formula & symmetry & theory & max. atomic moment [μ_B] & net magnetization [T] & energy of the lowest non-ferromagnetic order relative to the ferromagnetic state [meV per magnetic atom] & lab value \\
\hline
MnSb2O6 & P-31m & r2SCAN+rVV10 & 4.30 & 0.00 & -8 & saturation moment per atom = 0.5444 μB (powder, in a saturating field, 2.4 K, pulsed-field magnetisation up to 25 T); MnSb2O6 (P321): ordered moment = 4.12 μB (for Mn, 6 K, neutron powder diffraction) \\
KGdGeSe$_4$ & P2$_1$ & DFT (PBE) & 6.91 & 0.00 & -1 & - \\
Na$_2$FeCrS$_4$ & P2/m & DFT (r2SCAN) & 3.85 & 0.00 & -59.5 & - \\
Cs$_2$TiVCl$_6$ & P$\bar{3}$m1 & r2SCAN+U+rVV10 & 2.46 & 0.00 & -1 & - \\